Computed values

Compound	Space group	Case	Theory	Result	observed
TaRh5Ga4	P4/mmm	-	r²SCAN	modulus of rigidity (G) 95 GPa; Young modulus 249 GPa	-
tetragonal Cu7NaP8N16(100) slab	I-4	-	r²SCAN	workfunction 5.1 eV	-
tetragonal CaGe3	I4/mmm	-	r²SCAN+rVV10	net magnetic moment μ 0.0 μB/atom	-
AlVO4	P-1	-	r²SCAN+U	net magnetic moment μ 0.0 μB/atom	-
trigonal Y3C2(0001) slab	P-3m1	-	vdW-DF3-opt2	workfunction 3.6 eV	-
orthorhombic InBa2SbSe5	Cmc21	-	HSE	calculated smallest direct band-gap energy E_g,dir 2.03 eV; bandgap calculated with spin–orbit coupling (SOC) 1.45 eV	optical gap = 1.92 eV (at an unstated temperature)
hexagonal Bi3GaNd5	P63/mcm	-	r²SCAN+rVV10	B_0 61 GPa	-
ZrNbTc2	Fm-3m	(110) surface	r²SCAN	specific surface energy 2.6 J/m^2	-